Simulation summary

W₆SiAs (#200) by BLYP -> mean atomic volume 16.1 A^3/atom
B2CTe (I-42d) by LDA (remark: doubtful: the gap is so narrow that the bands may be crossed or inverted) -> calculated energy band gap 0.11 eV
NiPtO₃ (#148) by RS-DDH -> calculated energy band gap 2.59 eV
Zr₅Hg (#123), using the Zr₅Zn cell parameters by WC -> average DOS within approximately ±0.2 eV of the Fermi level 1.289 states/eV per atom
Hf₂NbSe₂Te₄ (#156), +1.5% strain along [112̄0], no Poisson relaxation by r2SCAN+D3(BJ) -> lowest optical-branch frequency at the BZ center (negative for an imaginary mode) 17.35 cm⁻¹
ordered Ga₀.₅Al₀.₅P₀.₅As₀.₅ (#160), -1% strain applied along the [0001] axis by PET-MAD-S 1.6+D3(BJ) (machine-learned potential) -> strain-induced change in total energy 0.907 meV per atom, uniaxial tensile stress (negative in compression) -1.392 GPa
rhombohedral BiAlO3 (R3c), +1.6% biaxial strain in the (11-20) plane by MACE-MPA-0+D3(BJ) (machine-learned potential) -> strain-induced change in total energy 4.372 meV per atom, average in-plane stress (tensile positive) 3.787 GPa
SrAg₂PbS₄ (#121) by HISS (remark: doubtful: the cells may differ in a second way, such as a distortion that only some of them made, so their differences needn't come from the stated change) -> mean atomic volume 23.5 A^3/atom
Cs₂Na₂SeIBr (#107) by PBEsol0 -> calculated minimum direct band gap 3.885 eV
K2SrIn (P4/mmm) by r²SCAN -> average DOS within approximately ±0.2 eV of the Fermi level 1.100 states/eV per atom, Drude plasma energy ħω_p averaged over directions 4.084 eV, in-plane Drude plasma frequency 4.309 eV, Drude plasma energy ħω_p along the c axis 3.594 eV, direction-averaged ρλ 17.23 10⁻¹⁶ Ω m², bulk resistivity × MFP, basal plane 15.30 10⁻¹⁶ Ω m²
ordered Ba₀.₅Ca₀.₅FBr (#99) by GGA-PBEsol (remark: doubtful: two programs disagree under PBEsol) -> direction-averaged lattice contribution to the thermal conductivity at room temperature 1.031 W/(m·K), in-plane (⊥ c) lattice thermal conductivity at room temperature 1.244 W/(m·K), lattice thermal conductivity parallel to c (300 K) 0.605 W/(m·K), direction-averaged lattice contribution to the thermal conductivity at room temperature with every element isotopically pure 1.032 W/(m·K)
carborundum (SiC) (#136), under biaxial strain of -1.6% in the (001) plane by GGA-PBEsol -> mean atomic volume 10.5 A^3/atom [expt.: unstrained SiC (R3m): volume = 10.33 Å³/atom (diffraction)]